Calculated properties

Crystal & Symmetry & Case & experiment & Method & Remark & Result \\
\hline
ordered Sn0.75Ge0.25O & C2/m & - & - & DFT-LDA & - & calculated band-gap energy 1.57 eV \\
ordered Sc0.4Ga0.4Al0.2N & I4mm & - & - & DFT (PBE) & - & CBM effective mass 0.23 m₀ \\
ordered Ta0.5Nb0.5N & P4/mmm & - & - & SCAN & - & calculated band-gap energy 0.00 eV \\
Ba3Cr2O8 & R-3m & - & - & r2SCAN meta-GGA & - & magnetization M 0.15 μB/atom \\
TiTaNbN3 & C2/m & - & - & rSCAN & doubtful: it includes the strain energy of another functional's geometry & E − E(Imm2 ordering) 4.070 meV/atom \\
ilmenite-type MgSnO3 & R-3 & - & - & DFT-LDA & - & volume per atom 11.2 A^3/atom \\
MnFeCo3Pd3 & P4mm & (001)-plane biaxial strain: +1.6%, cell clamped out of plane & - & RPBE & - & magnetization M 1.62 μB/atom \\
ordered Ge1.5Si1.5N4 & Pm & - & - & DFT (PBE) & - & calculated Eg (direct) 3.147 eV \\
WTa3Se4Te4 & P3m1 & +1.5% strain along [0001], no Poisson relaxation & - & rVV10 & doubtful & density of states within about 0.4 eV of the Fermi energy 0.602 states/eV per atom \\
LaLuGa2O6 & I-42m & - & - & r2SCAN meta-GGA & - & volume per atom 11.2 A^3/atom \\
ordered K0.5Na0.5HS & Pm & - & - & DFT (PBE) & - & incompressibility 10 GPa \\
CdZn2SeTe2 & P3m1 & - & - & Stillinger-Weber (force field) & - & volume per atom 28.0 A^3/atom \\
FeB-type TiSi & Pnma & -1% strain applied along the [010] axis & - & DFT (PBEsol) & - & lowest ω_opt(Γ) (< 0 if imaginary) 169.7 cm^-1 \\
Sr2HfTiO6 & P4/mmm & - & - & PET-OMat-S (machine-learned potential) & - & volume per atom 13.3 A^3/atom \\
Tl2CrF5 & Cmcm & - & - & PBE+U & - & length of lattice vector a 9.383 Å; b-axis length 8.951 Å; unit-cell parameter c 7.813 Å \\
B2 AuMn & - & - & AuMn (CsCl type, tetragonally distorted at room temperature, P4/mmm): ordered moment 4.6 μB (for Mn, extrapolated to 0 K) & DFT (PBE) & not the ground state & density of states within about 0.2 eV of the Fermi energy 0.570 states/eV per atom; mean Fermi velocity ⟨vF⟩ 6.625 10⁵ m/s; spin polarization near the Fermi level -45.67 %; maximum atom-resolved spin moment 3.933 Bohr magnetons \\
ordered LuTa0.5Nb0.5O4 & P2 & ε_biax = -2.4% in the (010) plane & - & DFT (PBE) & - & average of the two in-plane principal stresses (tension taken as positive) -8.081 GPa \\
MgI2 & R-3m & (0001)-plane biaxial strain: -2.4%, cell clamped out of plane & - & SevenNet-l3i5+D3(BJ) (machine-learned potential) & - & lowest ω_opt(Γ) (< 0 if imaginary) 59.26 cm^-1 \\
Mo4SSe7 & P3m1 & -2.4% biaxial strain in the (0001) plane & - & GFN1-xTB (tight binding) & doubtful: it relaxed to a cell whose proportions differ from the given one's by over 8% & calculated Eg (direct) 0.920 eV \\
Ga2AlSbAs2 & Cm & ε_biax = +2% in the (001) plane & - & r2SCAN meta-GGA & - & CBM effective mass 0.06 m₀ \\
GeSi13 & R3m & - & - & DFT (PBEsol) & - & E_form 0.00 eV atom⁻¹ \\
zinc-blende GaAs & F-43m & - & band gap 1.42 eV (sphalerite, 298 K) & HSEsol & - & calculated Eg (direct) 0.903 eV \\
NiInSn2 & P-6m2 & - & - & MACE-MPA-0 (machine-learned potential) & without LO-TO splitting & highest phonon wavenumber at q = 0 (without LO–TO splitting) 179 cm^-1 \\
ordered W0.5Mo0.5Se2 & P-6m2 & 4.5 GPa & - & r2SCAN+rVV10 & - & volume per atom 19.2 A^3/atom \\
TaW2MoS8 & P3m1 & - & - & r2SCAN+D3(BJ) & - & density of states within about 0.4 eV of the Fermi energy 0.165 states/eV per atom \\
PFeNi2O6 & R3 & - & - & DFT (PBE) & - & maximum atom-resolved spin moment 1.439 Bohr magnetons \\
pyrochlore Y2Mn2O7 & - & ε_biax = +0.75% in the (001) plane & - & DFT (PBEsol) & - & CBM effective mass 1.09 m₀ \\
Li2SbPO6 & R-3 & - & - & DFT (PBEsol) & without LO-TO splitting & highest phonon wavenumber at q = 0 (without LO–TO splitting) 818 cm^-1 \\
CdCl2 & R-3m & ε_biax = -0.75% in the (0001) plane & unstrained CdCl2 (R-3m): volume 24.94 Å³/atom (diffraction) & DFT-LDA & - & volume per atom 23.3 A^3/atom \\
hcp Hf & - & - & volume 22.35 Å³/atom (diffraction) & DFT (PBEsol) & doubtful & volume per atom 21.7 A^3/atom \\
KMgLaWO6 & F-43m & - & - & PET-OMAD-S+D3(BJ) (machine-learned potential) & without LO-TO splitting & highest phonon wavenumber at q = 0 (without LO–TO splitting) 873 cm^-1 \\
ordered In0.8Ga0.2As & R3m & 1 GPa & - & revPBE & - & volume per atom 29.1 A^3/atom \\